The (100) face of alpha-CsHF₂ in I4/mcm, #140 (t_film = 12.2 Å) was studied in HSE06@PBE, where its computed band gap equals 8.4 eV. The (112̄0) face of wurtzite CuCl in P6₃mc, #186 (t_film = 7.5 Å) was studied in GGA-PBEsol, where its mean distance to the nearest neighbour equals 2.235 Å, its distance between the film's outermost nuclei equals 5.538 Å and its shortest distance between two atoms equals 2.223 Å. hexagonal MoP was studied in GGA-PBE, where its formation energy equals -0.7 eV/atom. trigonal Zr₂HfN₃ in P3̄m1, #164 was studied in r²SCAN, where its density of states within about 0.4 eV of the Fermi level equals 0.299 states/eV per atom. alpha-CsSnI3 in Pm-3m was studied in r²SCAN, where its lattice constant a equals 6.243 Å, its density equals 4.315 g/cm³, its mean distance to the nearest neighbour equals 3.380 Å and its mean distance from I to its 2 nearest neighbours equals 3.122 Å. Measurements on it find a = 6.219 Å (α, cubic perovskite, high-temperature phase, stable above 426 K). The (112̄0) face of NiAs-type TiAs (t_film = 3.6 Å) was studied in PET-OMat-S (machine-learned potential), where its surface energy equals 0.9 J/m2. Within LDA, a two-dimensional structure of monoclinic In₃TeSeS in Cm, #8 (1-layer-thick film) (remark: doubtful) is found to have an ionization energy of 6.0 eV. The (11-20) surface of CuPt-ordered InAlP2 in R3m (6.0 Å film) was studied in LDA, where its electron affinity equals 5.0 eV. monoclinic TeSe in C2, #5 was studied in r²SCAN+D3(BJ), where its formation energy equals 0.0 eV/atom. The (0001) face of beta-Si₃N₄ (t_film = 5.9 Å) was studied in PET-OMAD-S (machine-learned potential), where its surface energy equals 2.7 J/m2. In experiments on Si3N4 (phase not stated), the mean surface energy is 1.8 J/m² (clean powder surface). A (110) film of NiAl (about 12 Å thick, with Cu for the outermost Al) was studied in LDA, where its density of states within about 0.2 eV of the Fermi level equals 0.516 states/eV per atom. The (110) face of L10 NiPd (t_film = 9.4 Å) was studied in GGA-PBEsol, where its net magnetic moment equals 0.6 μB/atom. Within MACE-MPA-0 (machine-learned potential), monoclinic AgMo in P2₁/m, #11 is found to have a volume of 17 Å³/atom. Within rev-vdW-DF2, a sheet of GeSb2Se4 in R3m (2 layers) (remark: doubtful) is found to have a work function of 4.7 eV. The (001) face of monoclinic HfSe₂ in P2₁/c, #14 (t_film = 9.7 Å) was studied in GGA-PBE, where its electron affinity equals 4.2 eV. Within WC, the (111) face of purple plague (Al₂Au) in Fm3̄m, #225 (t_film = 6.9 Å) is found to have a density of states within about 0.2 eV of the Fermi level of 0.580 states/eV per atom. Within GGA-PBE, the (0001) face of ilmenite-type TaLiO₃ (t_film = 9.7 Å) is found to have a mean distance to the nearest neighbour of 1.946 Å, a distance between the film's outermost nuclei of 7.855 Å and a shortest distance between two atoms of 1.914 Å. Within GGA-PBEsol, the (010) face of monoclinic TiZrHf₂N₄ in C2/m, #12 (t_film = 7.9 Å) is found to have a density of states within about 0.2 eV of the Fermi level of 0.561 states/eV per atom. Within RPBE, the (100) face of tetragonal GeSi₅ in I4̄m2, #119 (7.8-Å-thick slab passivated with hydrogen) is found to have an electron affinity of 3.4 eV. A Hg-for-In substitution (site 1 of 3) in triclinic AlGa₂In₃Sb₆ in P1, #1 (1 out of 6) was studied in GGA-PBEsol, where its lattice constant a equals 4.449 Å, its lattice constant b equals 7.719 Å, its lattice constant c equals 11.87 Å, its mean distance from the doped site to its 4 nearest neighbours equals 2.766 Å and its change in volume per atom equals -0.701 %. Within SevenNet-l3i5 (machine-learned potential), the (010) face of orthorhombic PtSi in Pnma, #62 (t_film = 3.6 Å) is found to have a surface energy of 1.1 J/m2. The (100) face of orthorhombic ordered Ga₀.₂Al₀.₈Sb in Imm2, #44 (t_film = 8.7 Å) was studied in r²SCAN, where its electron affinity equals 4.1 eV. Within GGA-PBE, monoclinic AgAuNi₂ in C2/m, #12 is found to have a volume of 15 Å³/atom. Within GGA-PBEsol, the (100) face of orthorhombic MnYO₃ in Pnma, #62 (t_film = 5.6 Å) is found to have a mean distance to the nearest neighbour of 1.941 Å, a distance between the film's outermost nuclei of 4.494 Å and a shortest distance between two atoms of 1.836 Å. Within GGA-PBEsol, the (010) face of orthorhombic Cu₃AgCo in Imm2, #44 (t_film = 3.6 Å) is found to have a surface energy of 1.7 J/m2. Within GGA-PBEsol, the (110) face of B3 ZnO (t_film = 11.3 Å) is found to have an electron affinity of 5.0 eV. As measured, ZnO (wurtzite, P63mc) has an electron affinity of 4.57 eV (298 K). orthorhombic Ni₃Pd in Pmmm, #47 was studied in WC, where its net magnetic moment equals 0.6 μB/atom. When Ni0.75Pd0.25 (alloy, Fm-3m) is measured, the saturation moment per atom is 0.59 μB. The (001) surface of PdSe2 in Pa-3 (9.5 Å film) was studied in r²SCAN, where its surface energy equals 0.3 J/m2. cubic VZr₃ in Fm3̄m, #225 was studied in GGA-PBE, where its density of states within about 0.4 eV of the Fermi level equals 1.522 states/eV per atom, its spin polarisation near the Fermi level equals -5.86 %, its largest spin moment on one atom equals 1.920 μB, its Drude plasma energy (mean over directions) equals 4.929 eV and its resistivity times mean free path, ρλ (mean over directions) equals 8.366 10⁻¹⁶ Ω m². A two-dimensional structure of monoclinic MoSnS₂Se₂ in Pm, #6 (1-layer-thick film) was studied in r²SCAN+rVV10, where its formation energy equals -0.3 eV/atom. The (112̄0) face of rhombohedral AlGaIn₂Sb₄ in R3m, #160 (t_film = 6.8 Å) was studied in GGA-PBE, where its ionization energy equals 4.7 eV. Within r²SCAN, fcc Ti is found to have a volume of 17 Å³/atom. In experiments on Ti (P63/mmc), the volume is 17.66 Å³/atom (diffraction).